With HSE06+D3(BJ), we obtain for an Au-on-Cd substitution (AuCd) in ordered Cd0.5Hg0.5S0.5Se0.5 (R3m) (sublattice concentration 1/7) a calculated highest occupied to lowest unoccupied eigenvalue gap of 0.000 eV, a net spin magnetisation per cell of 3 μ_B and a maximum local spin moment of 0.293 μ_B.
Calculations on a neutral missing Nb atom (Va_Nb) in NbVC2 (R-3m) (28 atoms/cell) with PW91+U yield a density of electronic states g(E) within roughly 0.4 eV on either side of the Fermi level of 0.376 states/eV per atom.
With GGA-PBEsol, we obtain for ZrTi3 (P63/mmc) a heat of formation of 0.0 eV/atom.
Calculations on the (010) surface of Zn5S2SeTe2 (Imm2) (6.2 Å film) with GGA-PBE yield a CBM depth below vacuum of 3.8 eV.
Calculations on Mg substituting for Ga in GaAlB2N4 (Cm) (1 in 4) with GGA-PBEsol yield a ΔE_sub of 1.4 eV.
With HSE06@PBE, we obtain for a (10-10)-oriented surface of SnPbS2 (R-3m) (8.3 Å thick layer) a calculated band gap of 0.9 eV. Experimentally, bulk SnPbS2 (Pnma) has an optical gap of 1.05 eV.
Calculations on a (001)-oriented surface of zinc metastannate (C2/m) (5.9 Å thick layer) with GGA-PBEsol yield a CBM depth below vacuum of 5.7 eV.
Calculations on a two-dimensional (2D) nanosheet of tantalum diselenide (P63/mmc) (4L) with optB88-vdW yield a work function φ of 5.7 eV. As measured, TaSe2 (P63/mmc) has a work function of 5.5 eV (film, 4 layers, in-situ ultraviolet photoemission).
With GGA-PBEsol, we obtain for ordered In0.5Ga0.5P0.5As0.5 (Pmm2) an average volume per atom of 24 Å^3/atom.
Calculations on Ru9NbTa2 (Cmmm) with PET-OMat-S (machine-learned potential) yield an incompressibility of 255 GPa.
Calculations on AlGa2SbAs2 (Imm2) with GGA-PBEsol yield an average volume per atom of 25 Å^3/atom.
Calculations on the (0001) surface of alpha-quartz SiO2 (P3221) (9.1 Å film) with WC yield a CBM depth below vacuum of 4.2 eV. Experiment gives SiO2 (phase not stated) an electron affinity of 0.9 eV.
Calculations on a (0001)-oriented surface of quartz-type germanium dioxide (9.5 Å thick layer) with HSE06@PBE yield a calculated direct band gap of 5.476 eV. In the lab, bulk GeO2 (hexagonal, quartz type, P3121) shows a band gap of 6.6 eV.
Calculations on MoNbS2Se2 (P3m1) (biaxially strained by -0.8% in the (0001) plane) with LDA yield a density of electronic states g(E) within roughly 0.4 eV on either side of the Fermi level of 0.394 states/eV per atom.
With GGA-PBEsol, we obtain for a (0001) thin film of copper (ca. 8 Å thick, outermost copper exchanged for palladium) a density of electronic states g(E) within roughly 0.2 eV on either side of the Fermi level of 0.414 states/eV per atom.
Calculations on TiHf2SiO8 (Imm2) with SevenNet-l3i5 (machine-learned potential) yield an average volume per atom of 11 Å^3/atom.
Calculations on the (010) surface of C54 TiSi2 (Fddd) (4.1 Å film) with GGA-PBEsol yield a work function φ of 4.5 eV. When TiSi2 (Fddd) is measured, the work function is 3.95 eV.
With LDA, we obtain for a neutral missing Ca atom (VCa) in calcium disilicide (P4332) (24-atom supercell, Si-rich conditions) (remark: doubtful: it includes the strain energy of another functional's geometry) a formation enthalpy of 1.7 eV.
With LDA, we obtain for a Pb-on-Al substitution (PbAl) in aluminum phosphate (I-4) ((001)-oriented, in-plane biaxial strain of -1%, 1 of 8 sites doped) a net spin magnetisation per cell of 1 μ_B and a maximum local spin moment of 0.195 μ_B.
Calculations on C substituting for N (site 1 of 2) in BN (P-6m2) (5.56% C) with r2SCAN+rVV10 yield a net spin magnetisation per cell of 1 μ_B and a maximum local spin moment of 0.228 μ_B.
Calculations on AlCuCoV (P4mm) with GGA-PBE yield a unit-cell parameter a of 2.751 angstrom, a c lattice constant of 6.542 angstrom, a density of 6.719 g cm⁻³, a mean distance to the closest neighbouring atom of 2.497 angstrom and a shortest interatomic distance d_min of 2.471 angstrom.
With GGA-PBE, we obtain for a (100)-oriented surface of VMnO4 (Pmn21) (5.7 Å thick layer) a VBM depth below vacuum of 5.8 eV.
Calculations on the (100) surface of BAl2P2As (Imm2) (9.2 Å film) with CHGNet 0.3.0 (machine-learned potential) yield a surface energy per unit area of 0.4 J/m².
Calculations on a Cu-on-Ni substitution (CuNi) in H2NiO2 (P-3m1) (sublattice concentration 1/9) with LDA (remark: doubtful) yield a net spin magnetisation per cell of 15 μ_B and a maximum local spin moment of 1.561 μ_B.